When Mg2TaN3 in C2/c (-0.75% uniaxial strain along [010]) is calculated with DFT-PBEsol, the electron band mass is 0.57 m₀. When fcc Ar in Fm-3m (at 3 GPa) is calculated with r2SCAN+D3(BJ), the cell volume per atom is 27.2 Å³/atom. In the lab, Mg0.5Zn0.5O (alloy, P63mc) shows a band gap of 4.5 eV (film). We ran HSE06@PBE on ordered Mg0.5Zn0.5O in No. 156 and found that its calculated electronic band gap is 3.60 eV. We ran PET-OMat-S (machine-learned potential) on InCuGeS3 in Ama2 (remark: without LO-TO splitting) and found that its highest-frequency Γ mode without LO–TO splitting is 284 cm⁻¹. When In3Al2Sb3As2 in Cm (-1% biaxial strain in the (001) plane) is calculated with hybrid DFT (HSE06), the calculated electronic band gap is 0.84 eV. We ran HSE06+D3 on SeF6 in No. 229 (at p = 6 GPa) and found that its calculated minimum direct energy gap is 7.005 eV. We ran DFT (r2SCAN) on ordered Cs0.5Rb1.5PBr5 in No. 25 and found that its density ρ is 3.532 g/cm3, its mean nearest-neighbour distance is 2.777 Å, its lattice parameter a is 7.857 Å, its length of lattice vector b is 7.889 Å, its unit cell dimension c is 9.483 Å and its avg. 1NN shell distance (Br site) is 2.529 Å. When Sr2Ni4Mg3Zn3 in P2/m is calculated with DFT (r2SCAN), the cell volume per atom is 18.3 Å³/atom. When Ge3Cl8 in No. 219 (at p = 2 GPa) is calculated with PBEsol+D3(BJ), the calculated minimum direct energy gap is 3.595 eV. When Mg3Hg3Se5Te in C2/m is calculated with DFT (r2SCAN), the density ρ is 7.108 g/cm3, the mean nearest-neighbour distance is 2.772 Å, the lattice parameter a is 12.69 Å, the length of lattice vector b is 5.750 Å, the unit cell dimension c is 8.053 Å and the lattice parameter β (conventional cell) is 107.8 deg. We ran PET-OMat-S (machine-learned potential) on CaPdP in No. 194 and found that its cell volume per atom is 20.4 Å³/atom. When La3Au2Sn4 in No. 12 is calculated with DFT-PBEsol, the wavenumber of the lowest-lying optical phonon at the Brillouin zone centre (negative if imaginary) is 34.27 cm⁻¹. When ordered K2Cd0.5Zn0.5Sn in No. 8 is calculated with PBE0, the calculated electronic band gap is 1.02 eV. When In7N2P5 in I-4m2 is calculated with LAK, the m_h* (harmonic average over directions) is 0.134 m₀. We ran r2SCAN-L on Ti3AlN in Pm-3m (+3.6% uniaxial strain along [001]) and found that its σ (uniaxial, tension positive) is 1.433 GPa. We ran evGW0@r2SCAN on B2SbAs in No. 8 (+2% [100] uniaxial strain) and found that its calculated electronic band gap is 1.20 eV.